At the PET-OMat-S (machine-learned potential) level, Ti$_{5}$Rh$_{4}$Cu (space group P4/mmm) (remark: without LO-TO splitting) shows a highest Γ-point phonon frequency of 261 cm⁻¹. According to DFT-PBEsol, Ba$_{2}$AsCl (space group R$\bar{3}$m) (remark: without LO-TO splitting) has a highest Γ-point phonon frequency of 150 cm⁻¹. According to DFT-PBEsol, Rb$_{2}$TeBr$_{4}$ (space group I4/mmm) (remark: without LO-TO splitting) has a highest Γ-point phonon frequency of 162 cm⁻¹. According to DFT-r2SCAN, ZrBi$_{2}$PbO$_{6}$ (space group R3) (remark: without LO-TO splitting) has a highest Γ-point phonon frequency of 600 cm⁻¹. According to DFT-HSE06, In$_{4}$RbI$_{5}$ (space group I4/m) (under biaxial strain of +2.25% in the (001) plane) (remark: without LO-TO splitting) has a highest Γ-point phonon frequency of 100 cm⁻¹. According to DFT-r2SCAN, ZnCd$_{2}$SSe$_{2}$ (space group P3m1) (remark: without LO-TO splitting) has a highest Γ-point phonon frequency of 305 cm⁻¹. At the DFT-PBEsol level, Ag2PdS2 (space group Cmc21) (on the lattice of Na2PdS2) (remark: without LO-TO splitting) shows a highest Γ-point phonon frequency of 319 cm⁻¹. According to optPBE-vdW, AuCsF$_{6}$ (space group R$\bar{3}$m) (remark: without LO-TO splitting) has a highest Γ-point phonon frequency of 588 cm⁻¹. As measured, AuCsF6 (R-3) has a highest zone-centre phonon of 640 cm⁻¹ (powder, infrared absorption). At the DFT-PBEsol level, AuPt$_{5}$ (space group P4/mmm) (remark: without LO-TO splitting) shows a highest Γ-point phonon frequency of 191 cm⁻¹. At the r²SCAN+D4 level, Ca2MgO3 (space group Immm) (remark: without LO-TO splitting) shows a highest Γ-point phonon frequency of 483 cm⁻¹. According to vdW-DF2, InHgCl (space group F$\bar{4}$3m) (remark: without LO-TO splitting) has a highest Γ-point phonon frequency of 71 cm⁻¹. According to PET-OMat-S (machine-learned potential), ZnRbP (space group P4/nmm) (remark: without LO-TO splitting) has a highest Γ-point phonon frequency of 261 cm⁻¹. According to DFT-r2SCAN, zinc-blende HgTe (under biaxial strain of +1.5% in the (110) plane) (remark: without LO-TO splitting) has a highest Γ-point phonon frequency of 97 cm⁻¹. In the lab, HgTe (zinc blende, F-43m) shows a highest zone-centre phonon of 116 cm⁻¹ (film, 1.5 K, resonant Raman scattering). According to PBEsol+D3(BJ), Li$_{4}$AgNBr$_{2}$ (space group R$\bar{3}$m) (remark: without LO-TO splitting) has a highest Γ-point phonon frequency of 696 cm⁻¹. According to DFT-r2SCAN, ordered Hf$_{0.5}$Zr$_{0.5}$O$_{2}$ (space group Pmmn) (strained +0.75% in shear between [010] and [100]) (remark: without LO-TO splitting) has a highest Γ-point phonon frequency of 668 cm⁻¹. At the DFT-r2SCAN level, Al$_{4}$PAsSb$_{2}$ (space group R3m) (strained +2.4% in shear between [1$\bar{1}$00] and [11$\bar{2}$0]) (remark: without LO-TO splitting) shows a highest Γ-point phonon frequency of 424 cm⁻¹.